FeS, ultrathin sheet, in the unit cell of FeSe / HSE06 (remark: doubtful: this k-mesh is coarse for a metal) / electron work function 4.92 eV
MgZn2S3 in Imm2, no. 44 / PBEsol / wavenumber of the lowest-lying optical phonon at the Brillouin zone centre (negative if imaginary) 87.21 1/cm / orientationally averaged electronic relative permittivity ε_r,∞ 5.326 / static refractive index n(0) averaged over directions 2.308
ordered AlAs0.5P0.5 in P-4m2, no. 115, -1.5% strain applied along the [110] axis / PBE / static ε_r 10.9
β-BeO, (001) in-plane biaxial strain of -1% / PBE / average volume per atom 7.2 Å^3/atom [observed: unstrained BeO (P42/mnm): volume 6.97 Å³/atom (diffraction)]
ZrSSe in C2/m, no. 12, under uniaxial strain of +1.5% in the [010] direction, other dimensions fixed / GFN1-xTB (tight binding) (remark: doubtful: it relaxed to a cell whose proportions differ from the given one's by over 8%) / calculated VBM–CBM gap 0.23 eV [observed: ZrSSe (P-3m1): band gap 1.46 eV (single crystal, n-type, approximate)]
LiCu2 in P6/mmm, no. 191 / PBEsol / average volume per atom 12.2 Å^3/atom
1T-PtSe2, (0001) in-plane biaxial strain of -1% / rev-vdW-DF2 / wavenumber of the lowest-lying optical phonon at the Brillouin zone centre (negative if imaginary) 164.6 1/cm
CoCu in C2/m, no. 12 / PBE / density of states within about 0.2 eV of the Fermi energy 0.851 states/eV per atom / ⟨v_F⟩ 3.089 10⁵ m/s / spin polarization around the Fermi energy -60.92 % / highest spin moment of any atom 1.694 Bohr magnetons
TiMoCN in P3m1 / PBEsol / average volume per atom 10.1 Å^3/atom
FePdNiPt in P4/mmm, +2.4% biaxial strain in the (001) plane / vdW-DF-cx / density of states within about 0.2 eV of the Fermi energy 0.920 states/eV per atom / spin polarization around the Fermi energy -55.65 % / highest spin moment of any atom 3.063 Bohr magnetons
AlB3N4 in Pmm2, no. 25, at 3 GPa / GFN1-xTB (tight binding) / average volume per atom 9.5 Å^3/atom
ordered Sn0.5Ge0.5Te in Fd-3m, no. 227 / PBE / ΔE relative to the R-3m configuration 0.064 meV atom⁻¹
ordered Hf0.5Ti0.5W2 in F-43m, no. 216 / SevenNet-l3i5 (machine-learned potential) / average volume per atom 18.0 Å^3/atom
cubic CsPbBr3 in Pm-3m, no. 221, -3% strain applied along the [110] axis / r2SCAN / average volume per atom 41.4 Å^3/atom [observed: unstrained CsPbBr3 (Pm-3m): volume 40.45 Å³/atom (diffraction)]
InCl in Cmcm, +2.4% uniaxial strain along [010], other dimensions held / LDA+SOC / calculated lowest direct band-gap energy E_dir 1.113 eV
SnSe, ultrathin sheet, in-plane ε_xx = ε_yy = -2% / PBE (remark: doubtful: the k-points may have missed a band edge, or a crossing of bands) / electron affinity χ 3.20 eV
In2PF in P4/nmm / PBEsol / crystal density 5.596 g/cm^3 / average nearest-neighbor distance ⟨d_NN⟩ 2.530 Å / unit-cell edge length a 3.814 Å / lattice parameter c 11.41 Å / average nearest-neighbor distance at the 5-coordinate P site 2.707 Å
KLaHf2Se6 in P4/mmm, no. 123 / revPBE / calculated lowest direct band-gap energy E_dir 0.671 eV
ZrWN2 in P-6, no. 174, (0001) in-plane biaxial strain of -1% / PBE / average volume per atom 11.7 Å^3/atom
ordered In0.25Ga0.75P in Cm, no. 8, under biaxial strain of +3.6% in the (100) plane, other dimensions fixed / HSE06@PBE / calculated VBM–CBM gap 1.39 eV
ordered RbO3I0.5Br0.5 in Cm, no. 8 / GW (G₀W₀@PBE) / calculated VBM–CBM gap 4.75 eV
Rb2Sn2H5Br in P4/mmm, no. 123, at 3 GPa / optB86b-vdW (remark: doubtful) / density of states within about 0.2 eV of the Fermi energy 0.063 states/eV per atom
Ru5Ni in P-6m2 / PBEsol / unit-cell edge length a 2.675 Å / lattice parameter c 12.50 Å / crystal density 12.08 g/cm^3 / average nearest-neighbor distance ⟨d_NN⟩ 2.579 Å
ordered Hg0.8Mg0.2Se0.2Te0.8 in I-4, no. 82, under uniaxial strain of +1.5% in the [110] direction, other dimensions fixed / MACE-MPA-0 (machine-learned potential) / energy relative to the unstrained structure 1.338 meV atom⁻¹ / σ_uniaxial (tensile > 0) 0.807 GPa